First-principles data

SnGe<sub>2</sub>SSe<sub>2</sub> (P3m1, no. 156) by optB88-vdW => V/N 25 A^3/atom
C3HClTe3 (P21/c), at 6 GPa by HSE06+D3(BJ) (remark: doubtful: the cell isn't fully relaxed) => V/N 18 A^3/atom
C5H4N2O3S2 (P-1) by r2SCAN+D3(BJ) (remark: doubtful: the cell isn't fully relaxed) => V/N 11 A^3/atom [experiment: volume = 11.38 Å³/atom (293 K, diffraction)]
MnCu<sub>5</sub>As (P4/mmm, no. 123), under 10 GPa pressure by GGA-PBEsol => V/N 12 A^3/atom
ordered Zn<sub>0.25</sub>Hg<sub>0.75</sub>S<sub>0.25</sub>Te<sub>0.75</sub> (Pmm2, no. 25) by r²SCAN => V/N 31 A^3/atom
Co3Zn (R-3m) by PET-OMat-S (machine-learned potential) => V/N 12 A^3/atom
stannite Cu2ZnGeSe4 (I-42m) by r²SCAN => V/N 22 A^3/atom [experiment: volume = 21.73 Å³/atom (diffraction)]
TaIr<sub>3</sub>Ga<sub>2</sub> (P4/mmm, no. 123), under 5 GPa pressure by HSE => V/N 14 A^3/atom
CuSnF<sub>6</sub> (P-31c, no. 163) by r2SCAN+rVV10 => V/N 12 A^3/atom [experiment: CuSnF6 (R-3): volume = 13.12 Å³/atom (diffraction)]
ordered Hf<sub>0.75</sub>Zr<sub>0.25</sub>O<sub>2</sub> (I-42m, no. 121) by vdW-DF-cx => V/N 11 A^3/atom
Ti<sub>4</sub>Ge<sub>3</sub>O (Cmmm, no. 65) by MACE-MPA-0 (machine-learned potential) (remark: doubtful: it relaxed to a cell whose proportions differ from the given one's by over 8%) => V/N 16 A^3/atom
Pd<sub>2</sub>Cu<sub>2</sub>Sn (C2/m, no. 12) by MS-B86bl => V/N 15 A^3/atom
Hf<sub>7</sub>Co<sub>6</sub> (R-3m, no. 166) by MACE-MPA-0 (machine-learned potential) => V/N 16 A^3/atom
AgZnGa<sub>2</sub> (Cmcm, no. 63) by HISS => V/N 18 A^3/atom
ScGe<sub>3</sub>O<sub>6</sub>H<sub>3</sub> (R3m, no. 160) by GGA-PBEsol => V/N 13 A^3/atom
stannite Cu<sub>2</sub>ZnSiTe<sub>4</sub>, biaxially strained by +1.6% in the (001) plane by r²SCAN => V/N 27 A^3/atom